1. triclinic PbMg$_{8}$Si$_{7}$F$_{48}$ (space group #1): HSE06 calculated bandgap energy 3.1 eV
2. trigonal SrMg$_{2}$N$_{2}$ (space group #164): evGW0 calculated bandgap energy 3.5 eV
3. CuGeSbI3 (space group P-3m1): HSE06 with spin-orbit coupling calculated bandgap energy 1.5 eV
4. monoclinic RbNaGe$_{2}$O$_{5}$ (space group #14): r2SCANh calculated bandgap energy 4.7 eV
5. orthorhombic Sr$_{3}$O$_{2}$(SO$_{4}$) (space group #36): HSE06 calculated bandgap energy 4.1 eV
6. triclinic K$_{5}$Mo$_{4}$SbO$_{16}$ (space group #2), start: r²SCAN: GW (G0W0 from r2SCAN) calculated bandgap energy 5.7 eV
7. Y2ZrC2 (space group P-3m1): r2SCAN+rVV10 calculated bandgap energy 0.0 eV
8. cubic HfFe (space group #227): r2SCAN calculated bandgap energy 0.0 eV
9. orthorhombic CaBiZnVO$_{6}$ (space group #40): HSE06 calculated bandgap energy 4.3 eV
10. rhombohedral AlRhO$_{3}$ (space group #148): r2SCAN calculated bandgap energy 1.9 eV
11. monoclinic Sn$_{3}$WTe$_{5}$ (space group #7): HSE06+D3 calculated bandgap energy 1.2 eV
12. orthorhombic Bi$_{2}$Ti$_{3}$O$_{9}$ (space group #46): HSE06 calculated bandgap energy 3.6 eV
13. CsIO3 (space group R3m): HSE06 calculated bandgap energy 4.3 eV; vs lab value: band gap = 4.2 eV (powder)
14. trigonal Al$_{38}$VN$_{39}$ (space group #157): HSE06 calculated bandgap energy 2.8 eV
15. WSi2P4 (space group R3m): HSE06 calculated bandgap energy 1.1 eV
16. Sr3Ca3CuNi4O15 (space group P1): HSE06 calculated bandgap energy 2.0 eV
17. cubic Mn(NO$_{3}$)$_{2}$ (space group #205): HSE06 calculated bandgap energy 4.3 eV
18. rhombohedral MoB$_{6}$O$_{12}$ (space group #148): r2SCAN+rVV10 calculated bandgap energy 3.0 eV
19. rhombohedral KBiO$_{3}$ (space group #167): HSE06 calculated bandgap energy 2.7 eV; vs lab value: KBiO3 (phase not stated): band gap = 2.04 eV
20. monoclinic GdTiTaO$_{6}$ (space group #14): HSE06 calculated bandgap energy 5.2 eV
21. monoclinic Zn$_{2}$Te$_{3}$O$_{8}$ (space group #15): HSE06 calculated bandgap energy 4.8 eV; vs lab value: band gap = 3.75 eV (single crystal, optical absorption)
22. rhombohedral Li$_{7}$NbO$_{6}$ (space group #146): HSE06 calculated bandgap energy 5.4 eV
23. tetragonal InP (space group #136): HSE06 calculated bandgap energy 1.6 eV; vs lab value: InP (phase not stated): band gap = 1.4 eV (at 0 or 4 K)
24. monoclinic Mg$_{2}$Au$_{3}$TaO$_{6}$ (space group #12): G0W0 with spin-orbit coupling calculated bandgap energy 2.0 eV